First-principles data

We ran r2SCAN on K$_2$O$_5$SiTi in P1 and found that its volume is 17.3 Å³/atom.
When AlNi3 (Pm-3m) is measured, the ordered moment is 0.075 μB (cubic Cu3Au type (L1_2), for Ni, magnetisation) and the saturation moment per atom is 0.0563 μB (magnetization measurement). When gamma′-AlNi$_3$ in Pm$\bar{3}$m is calculated with r2SCAN, the largest atomic moment is 0.36 μB, the magnetisation is 0.24 T, the size of the spin polarisation at Fermi level is 60 % and the lead of parallel spins over the best other order is 27 meV per magnetic atom.